PBEsol gives MnFe2Pd3Ni6 in Pm, #6 an average distance between Fe and its 12 nearest neighbours of 2.550 angstrom.
PBE gives the GaAl2SbAs2 (11-20) surface in P3m1, #156 (film thickness 4.2 Å) an ionization energy of 5.34 eV.
PBE predicts that the Zr2CS MAX phase (11-20) surface (film thickness 3.4 Å) has a density of states N(E) averaged over approximately EF ± 0.2 eV of 0.623 states/eV per atom.
r2SCAN+rVV10 predicts that a Sb atom occupying a Sn lattice site in SnSi3Ge4 in P-43m, #215 (1/4 substitution) has a substitution energy E_sub of 0.70 eV.
PBEsol gives the AgCuAl2 (11-20) surface in P-6m2, #187 (film thickness 8.5 Å) a mean nearest-neighbour distance of 2.496 angstrom, a z_max − z_min of the slab's atomic positions of 7.203 angstrom and a minimum nearest-neighbour distance of 2.419 angstrom.
PBEsol predicts that a neutral Ca-on-Hg antisite in CaHg in Cmmm (under +1% of biaxial strain in the (110) plane, 32-atom cell) has a mean outward relaxation of the nearest neighbours around the defect of 0.188 angstrom and a displacement d_max of the most displaced host atom of 0.192 angstrom.
HSE06 gives the (11-20) surface of GaBP2 in P3m1 (7.0 Å film) a calculated Eg of 1.63 eV.
PBEsol gives Hf3W3Al2C4 in P3m1, #156 a density of states N(E) averaged over approximately EF ± 0.4 eV of 0.373 states/eV per atom.
HSE06@PBE gives the InAlO3 (11-20) surface in R3c, #161 (film thickness 10.3 Å) a calculated smallest valence-to-conduction band gap at the same k-point of 3.409 eV.
PBE predicts that In4SbAs2P in P-42m, #111 has a highest Gamma-point phonon wavenumber of the calculated cell of 271.6 cm^-1 and an energy relative to the composition-weighted average of In4As3P and In4Sb3P in their P-43m forms of 12.78 meV atom⁻¹.
PBE predicts that LaMn2Si2 in I4/mmm, #139 has a density of states N(E) averaged over approximately EF ± 0.4 eV of 0.689 states/eV per atom, a near-EF spin polarization of -22.69 % and a largest on-site spin moment of 1.861 Bohr magnetons. As measured, it has an ordered moment of 2.74 μB (for Mn, 4.2 K, neutron powder diffraction).
PET-OMat-S (machine-learned potential) gives a neutral Li monovacancy in NaLiNb2O6 in R3, #146 (40-atom simulation cell, with respect to the elemental phases) a formation energy E_f of 3.88 eV.
r²SCAN predicts that the (100) surface of orthorhombic ZnSiN2 in Pna21 (13.1 Å film) has a mean nearest-neighbour distance of 1.771 angstrom, a z_max − z_min of the slab's atomic positions of 11.60 angstrom and a minimum nearest-neighbour distance of 1.636 angstrom.
r²SCAN gives the rock-salt ScSe (001) surface (film thickness 10.8 Å) (remark: doubtful: it includes the strain energy of another functional's geometry) a surface formation energy of 0.32 J/m2.
optB88-vdW gives a sheet of NbSe2 in P63/mmc (2 layers) a work function Φ of 5.74 eV. In the lab, NbSe2 (P63/mmc) shows a work function of 5.9 eV.
LDA gives HfCl4 in P2/c (remark: doubtful: it includes the strain energy of another functional's geometry) a formation energy of -2.03 eV/atom. In experiments on it, the formation enthalpy is -991.9 kJ/mol, or -2.056 eV/atom (298 K).
PBE predicts that the HfTiN (100) surface in Pmn21, #31 (film thickness 4.7 Å) has a surface formation energy of 2.35 J/m2.
GLLB-SC predicts that a nanosheet of InTe in P63/mmc, #194 (1 layer thick) has a calculated Eg of 2.59 eV. As measured, InTe (P63/mmc) has a band gap of 1.8 eV (film, 2 layers, scanning tunnelling spectroscopy).
LDA predicts that Cd3Mg3S4Se2 in P3m1, #156 has a formation energy of -0.97 eV/atom.
PBE gives the Mg3Zn2HgO6 (100) surface in C2, #5 (film thickness 4.9 Å) an E_vac − E_CBM of 4.34 eV.
r²SCAN gives LiCa in P4/mmm, #123 (remark: doubtful: it includes the strain energy of another functional's geometry) a mixing energy relative to Ca and Li in the Fm-3m structure of 1.966 meV atom⁻¹.
LDA gives the (001) surface of MoNi4 in I4/m (3.5 Å film) (remark: doubtful: it includes the strain energy of another functional's geometry) a surface formation energy of 3.09 J/m2.
HSE06@PBE predicts that Zn2SeTe in P3m1, #156 has a calculated largest energy gap near the Fermi level of 1.254 eV and a calculated occupied-unoccupied gap of 1.254 eV. As measured, ZnSe0.5Te0.5 (alloy, F-43m) has a band gap of 2.12 eV.
r²SCAN gives L12 Cu3Au in Pm-3m a density of states N(E) averaged over approximately EF ± 0.4 eV of 0.280 states/eV per atom.